DFT results

We ran PET-OMAD-S (machine-learned potential) on RbLi3I4 (Pm-3m) and found that its elastic Debye temperature θD is 157.7 K. When body-centered cubic elemental sodium is calculated with DFT-PBEsol, the K0 is 8 GPa. Measurements on Na (Im-3m) find a bulk modulus of 6.61 GPa (299 K, adiabatic). When alpha-quartz silicon dioxide (P3_121) is calculated with DFT-PBEsol, the polycrystalline shear modulus in the Voigt-Reuss-Hill approximation is 39.72 GPa, the VRH Young's modulus is 82.39 GPa, the stiffness matrix element C11 is 75.26 GPa, the stiffness matrix element C12 is 2.89 GPa and the stiffness matrix element C13 is 5.82 GPa. As measured, SiO2 (P3121) has a shear modulus of 45 GPa (quartz, isotropic polycrystalline average), a Young's modulus of 76 GPa (quartz, single crystal, whisker, tensile along whisker axis), a C11 of 86.74 GPa (alpha quartz, single crystal), a C12 of 6.7 GPa (α (trigonal), single crystal, 298 K) and a C13 of 12.009 GPa (α-quartz, single crystal, 298 K, constant electric field). When bct elemental tin (I4/mmm) is calculated with DFT-r2SCAN, the volume per atom is 27.1 Å3/atom. As measured, it has a volume of 29.51 Å³/atom (diffraction). When ZrTiN2 (R-3m) is calculated with DFT-PBEsol, the unit cell dimension a is 3.108 Å, the cell length c is 15.17 Å, the crystal density is 6.562 g/cc and the avg. NN distance rNN is 2.171 Å. When wurtzite magnesium telluride (P6_3mc) is calculated with DFT-PBEsol, the crystal density is 3.775 g/cc, the avg. NN distance rNN is 2.788 Å, the unit cell dimension a is 4.562 Å, the cell length c is 7.414 Å and the average distance from the Mg site to its 4 nearest neighbors is 2.789 Å. In the lab, it shows a density of 3.85 g/cm³ (wurtzite) and a = 4.54, c = 7.395 Å. When RbLuS2 (R-3m) is calculated with DFT-r2SCAN, the mh* (harmonic average over directions) is 0.534 m_0. We ran DFT (LDA) on ScGaN2 (P3m1) (remark: doubtful) and found that its mh* (harmonic average over directions) is 0.734 m_0.